| crystal | space group | case | measured | method | result |
|---|---|---|---|---|---|
| Zn₄S₃Se | P3m1 | at 4.5 GPa | - | DFT (PBEsol) | lowest zone-centre optic mode frequency (negative when imaginary) 46.15 1/cm |
| Ga₅NP₂As₂ | R3m | - | - | MACE-MPA-0 (machine-learned potential) | lowest zone-centre optic mode frequency (negative when imaginary) 45.35 1/cm |
| Cd₇Sb | P4/mmm | - | - | DFT (PBE) | lowest zone-centre optic mode frequency (negative when imaginary) -25.71 1/cm |
| CdZnSSe | R3m | -1% biaxial strain in the (0001) plane | - | Stillinger-Weber (force field) | lowest zone-centre optic mode frequency (negative when imaginary) 93.89 1/cm |
| YAlO₃ | R-3c | +1% uniaxial strain along [0001] | unstrained YAlO3 (orthorhombic distorted perovskite (Pbnm), Pnma): electronic permittivity = 3.625 (single crystal, along b, 300 K, spectroscopic ellipsometry) | DFT (PBEsol) | lowest zone-centre optic mode frequency (negative when imaginary) -41.67 1/cm; average high-frequency dielectric constant 4.278 |
| rock-salt ZrN | Fm-3m | +4.5% biaxial strain in the (110) plane, other dimensions held | - | SevenNet-l3i5 (machine-learned potential) | lowest zone-centre optic mode frequency (negative when imaginary) 303.5 1/cm |
| SnGe2O6 | C2/c | +1% biaxial strain in the (001) plane | - | DFT (PBEsol) | lowest zone-centre optic mode frequency (negative when imaginary) 57.40 1/cm |
| Cu₂GaAlO₄ | P-3m1 | - | - | SevenNet-0+D3(BJ) (machine-learned potential) | lowest zone-centre optic mode frequency (negative when imaginary) 47.76 1/cm |